Computed values

With HSE06, we obtain for BaLa₂Cu [P4mm, No. 99] (at the lattice parameters of BaLa₂Ag) a density of electronic states g(E) within roughly 0.2 eV on either side of the Fermi level of 1.215 states/eV per atom and an average Fermi velocity of 2.456 10⁵ m/s.
With LDA, we obtain for CoP [I41md] a lowest zone-centre optic mode frequency (negative when imaginary) of 122.9 1/cm.
Calculations on SrCuGe [P6₃/mmc, No. 194] with HSE06 (remark: without LO-TO splitting) yield a highest Γ-point phonon frequency of 213 1/cm.
In the lab, In (I4/mmm) shows a plasma energy of 10.9 eV (unrestricted Drude plus two-Lorentz fit). Calculations on face-centered tetragonal In with r²SCAN yield a density of electronic states g(E) within roughly 0.2 eV on either side of the Fermi level of 0.407 states/eV per atom, an average Fermi velocity of 16.14 10⁵ m/s, an intraband plasma frequency ωp (isotropic average) of 10.64 eV, an intraband plasma frequency ωp (E ∥ ab) of 10.44 eV, a free-carrier plasma energy in the c direction of 11.01 eV and a ⟨ρλ⟩ (orientational average) of 7.477 10⁻¹⁶ Ω m².
With GGA-PBEsol, we obtain for BaLa₂Au [P4mm, No. 99] a K0 of 27 GPa.
Calculations on Pd₄InGaAl₄ [C2/m, No. 12] (3 GPa) with r²SCAN yield a lowest zone-centre optic mode frequency (negative when imaginary) of 60.22 1/cm.
Experimentally, SrO (Fm-3m) has an electronic permittivity of 3.46 and a refractive index of 1.87 (at 589.3 nm, 293 K). With LDA, we obtain for rocksalt SrO [Fm3̄m, No. 225] an average high-frequency dielectric constant of 3.872, a directionally averaged long-wavelength refractive index of 1.968 and an optical birefringence (extraordinary minus ordinary) of 0.000.
Calculations on Hf₂MoPd [Fm3̄m, No. 225] with GGA-PBEsol yield a K0 of 178 GPa.
Calculations on Mg₂ZnCdPt₂O₈ [Imm2, No. 44] (+0.5% uniaxial deformation along [010]) with GGA-PBEsol (remark: without LO-TO splitting) yield a highest Γ-point phonon frequency of 666 1/cm.
Calculations on Ag2CdSnSe2Te2 [Fmm2] with PET-MAD-S 1.6 (machine-learned potential) yield an atomic volume of 30.9 A^3/atom.
With BEEF-vdW, we obtain for TiMoS₃Se [P3m1, No. 156] a density of electronic states g(E) within roughly 0.2 eV on either side of the Fermi level of 0.380 states/eV per atom.
Calculations on TaNiGa [P6̄2m, No. 189] with r²SCAN yield an atomic volume of 14.1 A^3/atom.